Aurivillius-phase SrBi2Ta2O9 (Cmc21): theory against experiment

Electronic dielectric constant. Calculations give 4.87 with HSE06, on the structure from r2SCAN, 5.18 with r2SCAN meta-GGA, 4.85 with r2SCAN shifted to the HSE06 gap and 4.79 with HSE06 hybrid DFT. Experiment gives 5.3.

Polarization. Calculations give 38.4 μC/cm² with r2SCAN meta-GGA. Experiment gives 5.8 μC/cm² (spontaneous polarisation, ceramic, 298 K) and 19 μC/cm² (spontaneous polarisation).

Volume. Calculations give 13.58 Å³/atom with r2SCAN+rVV10, 13.85 Å³/atom with r2SCAN meta-GGA and 13.96 Å³/atom with HSE06 hybrid DFT. In the lab it is 13.63 Å³/atom (diffraction) and 13.65 Å³/atom (diffraction).

Static dielectric constant. Calculations give 75.5 with r2SCAN meta-GGA and 72.3 with HSE06 hybrid DFT. Experiment gives 180 (orthorhombic, ceramic, 298 K, approximate) and 200.

Density. Calculations give 8.66 g/cm³ with r2SCAN meta-GGA, 8.6 g/cm³ with HSE06 hybrid DFT and 8.84 g/cm³ with r2SCAN+rVV10. Experiment gives 8.801 g/cm³ (from XRD lattice parameters) and 8.785 g/cm³ (orthorhombic layered perovskite, theoretical density from lattice constants).

Band gap. Calculations give 3.78 eV with HSE06 hybrid DFT, 4.16 eV with G0W0 from r2SCAN, 4.37 eV with DD-r2SCANH with spin-orbit coupling, 4.85 eV with QSGW with the vertex, 4.17 eV with G0W0 with spin-orbit coupling, 2.95 eV with r2SCAN meta-GGA, 2.94 eV with r2SCAN+rVV10, 4.26 eV with an optimally tuned hybrid with spin-orbit coupling and 4.18 eV with GW (G0W0 from r2SCAN). In the lab it is 3.94 eV (photoconductivity).